Calculated properties

CS14 (R-3m) (-1.5% biaxial strain in the (0001) plane) was studied in rVV10, where its CBM effective mass equals 0.50 m0. Pb₃P₂O₈ (No. 12) was studied in rev-vdW-DF2 (remark: doubtful: it relaxed to a cell whose proportions differ from the given one's by over 8%), where its formation energy equals -2.04 eV per atom. Measurements on Pb3P2O8 (C2/c) find a formation enthalpy of -2.069 eV/atom (single crystal, 298 K). CaRuCuSi2 (C2) was studied in HSE06 (remark: doubtful: it includes the strain energy of another functional's geometry), where its formation energy equals -0.57 eV per atom. Cu₄ScInAl₂S₄Se₄ (No. 5) ((100)-plane biaxial strain: +2%) was studied in GLLB-SC (remark: doubtful), where its harmonic mean of the directional hole effective masses equals 0.927 m0. C₁₀H₇F₂N₃O (No. 2) (at p = 1 GPa) was studied in HSE06+D3, where its cell volume per atom equals 9.5 Å3/atom. Measurements on C10H7F2N3O (P-1) at ambient pressure find a volume of 10.66 Å³/atom (294 K, diffraction). Within r2SCAN, Co₃CuNi₄ (No. 8) ((001)-plane biaxial strain: +3%) is found to have a DOS near EF (about ±0.2 eV) of 0.956 states/eV per atom, a DOS spin polarization near EF of -69.80 %, a highest spin moment of any atom of 2.034 μ_B, an energy relative to the unstrained structure of 24.26 meV/atom and a ⟨σ∥⟩ (tension positive) of 11.20 GPa. ordered In₀.₇₅Al₀.₂₅P (No. 166) (uniaxial [0001] strain of +1.5%) was studied in HSE06, where its theoretical bandgap energy equals 0.00 eV. As measured, In0.75Al0.25P (alloy, P63mc) has a band gap of 2.05 eV (nanostructure, 300 K, cathodoluminescence). Within r2SCAN, Au3InSb2 (Cmcm) (-1% uniaxial strain along [100]) is found to have a DOS near EF (about ±0.4 eV) of 0.357 states/eV per atom, an energy relative to the unstrained structure of 0.280 meV/atom and a uniaxial stress (tension positive) of -0.387 GPa. Within PBEsol, Y₂WO₆ (No. 12) (remark: doubtful) is found to have a harmonic mean of the directional hole effective masses of 2.500 m0. Within r2SCAN, AgAlGeO₄ (No. 82) ((001)-plane biaxial strain: -2.4%) is found to have a cell length a of 4.965 Å, a unit-cell edge length c of 24.05 Å, a density of 4.562 g/cm^3, a nearest-neighbor distance averaged over all atoms of 1.805 Å, a distance from aluminum to the closest atom in its first coordination shell of 1.728 Å and a distance from aluminum to the furthest atom in its first coordination sphere of 1.786 Å. CS2 (Pbcn) was studied in r2SCAN, where its harmonic mean of the directional hole effective masses equals 1.447 m0. Within PET-OMat-S (machine-learned potential), CsRbZnFeH₆ (No. 156) is found to have a formation energy of -0.20 eV per atom. Ca₃Hf₂S₇ (No. 139) was studied in MACE-MPA-0 (machine-learned potential), where its formation energy equals -1.64 eV per atom. ordered Mg₀.₈Zn₀.₂S₀.₈Se₀.₂ (No. 1) was studied in PET-OMat-S (machine-learned potential), where its lowest zone-center optical phonon frequency (negative if imaginary) equals 96.60 cm⁻¹. Within vdW-DF3-opt1, Hf₂TiSSe₅ (No. 156) (remark: doubtful: it includes the strain energy of another functional's geometry) is found to have a formation energy of -1.34 eV per atom. Within LDA+SOC, VPd₅Si (No. 123) (in the TiPd₅Si lattice) is found to have a DOS near EF (about ±0.2 eV) of 0.802 states/eV per atom, a highest spin moment of any atom of 1.294 μ_B and a largest magnitude of the atomic orbital moment μL of 0.024 μ_B. Within r2SCAN+SOC, HgZn₂SeTe₂ (No. 21) is found to have a DOS near EF (about ±0.2 eV) of 0.019 states/eV per atom. ordered Mg₀.₁₂₅Zn₀.₈₇₅S₀.₅Se₀.₅ (No. 156) was studied in r2SCAN, where its theoretical Eg^dir equals 2.114 eV. Within MVS, La2Fe2O3S2 (I4/mmm) (spins ferromagnetic) is found to have a DOS near EF (about ±0.2 eV) of 0.256 states/eV per atom, a DOS spin polarization near EF of -100 % and a highest spin moment of any atom of 3.554 μ_B. In the lab, La2Fe2O3S2 (anti-Sr2MnO2Mn2Sb2 type, tetragonal, I4/mmm) shows an ordered moment of 3.3 μB (for Fe, 1.8 K, neutron powder diffraction). C₈H₁₂P₄ (No. 2) (at p = 3 GPa) was studied in rVV10, where its theoretical Eg^dir equals 1.832 eV. Within r2SCAN, YGaSn (No. 191) (remark: doubtful: it includes the strain energy of another functional's geometry) is found to have a formation energy of -0.42 eV per atom. Within HSE06, PdNi₃S₄ (No. 215) is found to have a theoretical bandgap energy of 0.00 eV. Within HSE06, Ga₅AlP₂Sb₄ (No. 5) ((001)-plane biaxial strain: -0.8%) is found to have a theoretical Eg^dir of 1.297 eV. Within LDA, rock-salt ZrN (Fm-3m) (+2.25% shear strain between [001] and [110]) is found to have a DOS near EF (about ±0.2 eV) of 0.312 states/eV per atom, an average band velocity magnitude at EF of 10.60 10⁵ m/s, an energy relative to the unstrained structure of 1.841 meV/atom and a τ of 2.498 GPa. Within r2SCAN, In3GaAsSb3 (R3m) (+1.6% biaxial strain in the (10-10) plane) is found to have a cell volume per atom of 32.6 Å3/atom. Within r2SCAN, Hf2TiIrO8 (C2/m) (-1.5% biaxial strain in the (001) plane) is found to have a magnetic moment of 0.08 Bohr magnetons per atom. Within HSE06, C9Fe3O9Te2 (P-1) (at 1.5 GPa) is found to have a theoretical Eg^dir of 2.673 eV. Fe₃GaN (No. 63) was studied in r2SCAN (remark: doubtful), where its lowest zone-center optical phonon frequency (negative if imaginary) equals 117.2 cm⁻¹. CaNiF₆ (No. 148) ((112̄0)-plane biaxial strain: +2.4%) was studied in r2SCAN, where its energy at which optical absorption first reaches 10 per micrometre equals 2.874 eV, its 589 nm reflectivity equals 12.06 %, its n at 589 nm equals 2.064, its extinction coefficient κ (λ = 589 nm) equals 0.002, its n at 193 nm equals 0.036 and its extinction coefficient κ (λ = 193 nm) equals 0.310. Within optB86b-vdW, PbTi₂GeO₆ (No. 225) (at p = 8 GPa) is found to have a harmonic mean of the directional hole effective masses of 0.423 m0. Within LDA, a two-dimensional structure of CdSn₅O₆ (+1.6% in-plane biaxial strain) (remark: doubtful) is found to have an IP of 5.09 eV. Sr₃GeS (No. 221) was studied in CAM-B3LYP, where its theoretical bandgap energy equals 2.06 eV.